DFT results

Within PBE0, tetragonal RbKCl2 in P4/mmm, no. 123 (-2.4% uniaxial strain parallel to [001]) is found to have a theoretical smallest direct gap of 6.995 eV.
orthorhombic PtAgCuIn in Pmmm, no. 47 was studied in SevenNet-l3i5 (machine-learned potential), where its formation energy equals -0.2 eV/atom.
monoclinic Ga2Al2AsSb3 in Pm, no. 6 was studied in r2SCAN, where its mean electron effective mass equals 0.10 m_e.
Within PBE+D3(BJ), trigonal In4Ga4S3Se5 in P3m1, no. 156 (under +6.75% shear between [1-100] and [0001]) (remark: doubtful: the cell's symmetry or starting geometry may have kept it from a lower structure) is found to have a mean distance to the nearest neighbour of 2.521 Å, a shortest distance from Se to its first shell of neighbours of 2.490 Å and a longest distance from Se to its first shell of neighbours of 2.618 Å.
cubic Sr2InTaO6 in Fm-3m, no. 225 was studied in PBE, where its formation energy equals -2.6 eV/atom.
Nb2TiVSi4 in Pmm2 (+1.2% uniaxial strain along [100]) was studied in MACE-MPA-0 (machine-learned potential) (remark: doubtful: it relaxed to a cell whose proportions differ from the given one's by over 8%), where its volume equals 15 Å³/atom.
Within GFN1-xTB (tight binding), W2SSe3 in P-3m1 is found to have an energy relative to the P3m1 order of 4.510 meV/atom.
Within PBEsol, T2-V5B2Si (+1.2% uniaxial strain parallel to [100]) is found to have a density of states within about 0.4 eV of the Fermi level of 0.486 states/eV per atom, an energy relative to the unstrained cell of 2.153 meV/atom and a uniaxial stress, positive in tension of 5.280 GPa.
monoclinic NbAsP in Cm, no. 8 (-2.25% uniaxial strain parallel to [010]) was studied in SevenNet-0 (machine-learned potential), where its energy relative to the unstrained cell equals 2.030 meV/atom and its uniaxial stress, positive in tension equals -1.627 GPa.
orthorhombic MnNbO4 in Cmmm, no. 65 was studied in PBEsol (remark: not the ground state), where its elastic Debye temperature equals 564.8 K.
Within LAK, tetragonal Ga2InN3 in I4/mmm, no. 139 is found to have a theoretical smallest direct gap of 1.953 eV.
hexagonal PdCoGe in P6_3/mmc, no. 194 was studied in PBEsol (remark: not the ground state), where its formation energy equals -0.1 eV/atom.
GeSiO4 in Cmmm was studied in PET-OMat-S+D3(BJ) (machine-learned potential), where its volume equals 9 Å³/atom.
Cu3Mn in Pmmm was studied in PBE (remark: not the ground state), where its density of states within about 0.2 eV of the Fermi level equals 0.541 states/eV per atom, its mean Fermi velocity equals 4.814 10⁵ m/s, its spin polarisation near the Fermi level equals -48.81 % and its largest spin moment on one atom equals 3.428 μB.
Within HSE06, trigonal InAl2P3 in P3m1, no. 156 (-3.6% equibiaxial strain in (0001), other strain components zero) is found to have a theoretical band gap of 1.6 eV.
YAu2Si2 in I4/mmm was studied in MS2, where its theoretical band gap equals 0.0 eV.
Within PBE, hexagonal HfZrN2 in P-6m2, no. 187 (+3% equibiaxial strain in (11-20), other strain components zero) is found to have a density of states within about 0.2 eV of the Fermi level of 0.300 states/eV per atom and a mean in-plane stress, positive in tension of 16.05 GPa.
Measurements on Na3AsS3 (P213) find a volume of 22.45 Å³/atom (diffraction). Within PBEsol, Na3AsS3 in R3c is found to have a volume of 22 Å³/atom.
Within r2SCANh, orthorhombic Na2S3 in Cmc2_1, no. 36 (same cell size and shape as Na2Se3) is found to have a theoretical smallest direct gap of 2.184 eV.
Within PET-OMat-S (machine-learned potential), rhombohedral Ru2PdNi2Si10 in R3m, no. 160 (remark: without LO-TO splitting) is found to have a highest zone-center phonon frequency of 351 cm-1.
trigonal HfZrNbN3 in P-3m1, no. 164 (+1.5% biaxial strain parallel to (0001)) was studied in PBE, where its density of states within about 0.4 eV of the Fermi level equals 0.351 states/eV per atom.
An isolated sheet of SnS2 (+4% in-plane biaxial strain) was studied in LDA (remark: doubtful), where its hole mass (harmonic mean over directions) equals 1.807 m_e.
Within MACE-MPA-0 (machine-learned potential), monoclinic PtPd2NiSi4 in Pm, no. 6 (-1% biaxial strain parallel to (001)) is found to have an energy relative to the unstrained cell of 1.946 meV/atom and a mean in-plane stress, positive in tension of -2.218 GPa.
Within PBEsol, orthorhombic CoPdNi2 in Pmm2, no. 25 (+1.2% biaxial strain parallel to (010)) is found to have a density of states within about 0.2 eV of the Fermi level of 1.443 states/eV per atom, a mean Fermi velocity of 2.069 10⁵ m/s, a spin polarisation near the Fermi level of -78.47 %, a largest spin moment on one atom of 1.818 μB, an energy relative to the unstrained cell of 3.716 meV/atom and a mean in-plane stress, positive in tension of 4.138 GPa.